Within HSE06, Ca2TiO3F2 (P4/nmm) (on the lattice of Sr2TiO3F2) is found to have a computed min. direct gap of 4.575 eV and a mh* (harmonic average over directions) of 1.398 m_e.
Within optPBE-vdW, a free-standing 2D crystal of ordered Hf₀.₈Zr₀.₂Se₂ (+3% biaxial strain in its plane) is found to have a computed min. direct gap of 1.378 eV.
Within evGW0@r²SCAN, HfSi5N8 (I-4) is found to have a computed min. direct gap of 5.180 eV.
Zn₂HgS₂Te (No. 119) (at 1.5 GPa) was studied in GLLB-SC, where its computed min. direct gap equals 1.105 eV.
When unstrained Ag2GeS3 (Cmc21) is measured, the smallest direct gap is 2.13 eV (powder, UV-vis diffuse reflectance). Ag₂GeS₃ (No. 9) (-1.5% biaxial strain in the (001) plane) was studied in MN15, where its computed min. direct gap equals 3.086 eV.
Within B3PW91, C₈H₆F₃NO (No. 2) (at 3 GPa) is found to have a computed min. direct gap of 4.560 eV.
Within HSE06, MgCd₂F₆ (No. 162) (on the lattice of MgZn2F6) is found to have a computed min. direct gap of 6.900 eV.
CaGe₄O₄ (No. 141) was studied in WC, where its computed min. direct gap equals 0.534 eV.
As measured, unstrained GeSe (Pnma) has a smallest direct gap of 1.15 eV (single crystal, room-temperature absorption). Within DD-RSH-CAM, alpha-GeSe (No. 62) (-0.75% uniaxial strain along [010]) is found to have a computed min. direct gap of 1.253 eV.
C₄HClN₂S₂ (No. 14) (at 0.5 GPa) was studied in HSEsol, where its computed min. direct gap equals 2.272 eV.
Within HSE03, Ba₂Pd₂TeSeO₁₂ (No. 5) is found to have a computed min. direct gap of 3.088 eV and a mh* (harmonic average over directions) of 2.604 m_e.
As measured, SiO2 (P42/mnm) has an optical gap of 8.75 eV (single crystal, 290 K, optical absorption threshold). Within DD-RSH-CAM, alpha-quartz SiO2 (P3221) is found to have a computed min. direct gap of 11.11 eV and a median of the optical transition energies of 18.97 eV.
SrGaTaO₅ (No. 15) (+0.75% uniaxial strain along [010]) was studied in PBEsol, where its computed min. direct gap equals 3.595 eV.
Within DD-PBE0, BaSrRhH5 (Imm2) (+2.4% uniaxial strain along [100], other dimensions held) is found to have a computed min. direct gap of 1.181 eV.
C₈H₁₀N₂ (No. 14) (at 4 GPa) was studied in GW (G0W0@PBEsol), where its computed min. direct gap equals 8.596 eV.
SnNb2O6 (C2/c) (-3.6% uniaxial strain along [100], other dimensions held) was studied in HSE06, where its computed min. direct gap equals 2.459 eV.
Rb₂GeBr₂I₂ (No. 139) was studied in WC, where its computed min. direct gap equals 1.031 eV.
Within r²SCAN, ordered Mg₀.₅Hg₀.₂₅Zn₀.₂₅Se₀.₇₅S₀.₂₅ (No. 8) (at 1.5 GPa) is found to have a computed min. direct gap of 1.785 eV.
Within HSE06, Ba₂PbTiO₆ (No. 225) (+3% biaxial strain in the (001) plane) is found to have a computed min. direct gap of 2.586 eV.
When SnTe (Fm-3m) is measured, the band gap is 0.18 eV (NaCl type, at L). rock-salt SnTe (Fm-3m) was studied in HSE06, where its computed min. direct gap equals 0.244 eV.
Within PBEsol, Na₄K₂I₅Cl (No. 12) is found to have a computed min. direct gap of 3.418 eV.
AgAlO₂ (No. 194) (+2.4% shear strain between [11-20] and [1-100]) was studied in LDA, where its computed min. direct gap equals 2.535 eV.
SrCdS₂O₈ (No. 148) (on the lattice of SrMgS2O8) was studied in TASK, where its computed min. direct gap equals 7.280 eV.
Within PBEsol, 2H-YCuO₂ (No. 194) is found to have a computed min. direct gap of 2.721 eV.
As measured, SiP (Cmc21) has a band gap of 1.71 eV. Within HSE06+D3(BJ), SiP (No. 166) is found to have a computed min. direct gap of 2.741 eV.
Within r²SCANh, BScN₂ (No. 164) is found to have a computed min. direct gap of 1.056 eV.
ordered Mg₀.₅Zn₀.₅S (No. 156) was studied in PBEsol, where its computed min. direct gap equals 2.385 eV.
C₁₈H₁₂F₄ (No. 2) was studied in Hartree-Fock, where its computed min. direct gap equals 7.736 eV.
BaRa2Sc3Si3H3 (R3) was studied in HSE06, where its computed min. direct gap equals 1.658 eV.
Ca₄Sb₂S (No. 139) was studied in AK13, where its computed min. direct gap equals 1.817 eV.
Within M06, RbZnSeH (No. 166) is found to have a computed min. direct gap of 3.513 eV.
WTe2 (P-6m2) (-1.5% biaxial strain in the (0001) plane, other dimensions held) was studied in HSE03, where its computed min. direct gap equals 1.437 eV.